crystal, symmetry, system, theory, result, experiment
CoTaO4, P2/c, -, "derived from a Pourbaix diagram (r2SCAN+U, with tabulated energies of ions and oxides)", maximum aqueous decomposition free energy per cobalt atom between 1.23 and 1.8 V at pH 0 0.93 eV, -
Sr-Ca-Sn compound SrCaSn, No. 189, -, PBE, net magnetic moment μ 0.00 μ_B/atom, -
calcium lead iodide (Ca2PbI6), No. 148, -, HSE06, calculated band gap 4.24 eV, -
AcBN2, No. 167, -, r2SCAN+rVV10, volume per atom 14.1 A^3/atom, -
calcium rhenium oxide (CaReO3), No. 167, -, r²SCAN, volume per atom 11.8 A^3/atom, -
RhO(OH), P212121, -, r2SCAN+D4, net magnetic moment μ 0.00 μ_B/atom, -
scandium rhodium iridium boride (Sc2Rh3Ir3B), No. 42, non-spin-polarized, r²SCAN, bulk modulus B 241 GPa, -
RbNiBr3, P63/mmc, -, r²SCAN, formation energy from the elements -1.24 eV/atom, -
YNbPd2Sn2, I-42d, -, HSE06, calculated band gap 0.93 eV, -
Dy-Mg compound DyMg7, No. 225, non-spin-polarized, PBE, modulus of rigidity (G) 12 GPa; Young's modulus E 33 GPa, -
sodium indium sulfide (NaInS2), No. 166, -, PBE, volume per atom 21.6 A^3/atom, volume 20.76 Å³/atom (diffraction)
SnBiAsTe, No. 166, -, r2SCAN+rVV10, formation energy from the elements -0.14 eV/atom, -
Cs2PtI4Cl2, I4/mmm, -, r2SCAN+rVV10, volume per atom 37.4 A^3/atom, -
Rb7V2I5Br6, No. 12, -, r2SCAN+U, formation energy from the elements -1.59 eV/atom, -
NaLiSiF6, P312, -, r2SCANh, net magnetic moment μ 0.00 μ_B/atom, -
brownmillerite-type Ca2CoAlO5, -, -, r2SCAN+U, mass per unit volume 3.90 g/cm^3; energy relative to competing phases 41 meV/atom; total density of states (TDOS) at E_F 0.08 per eV per atom, -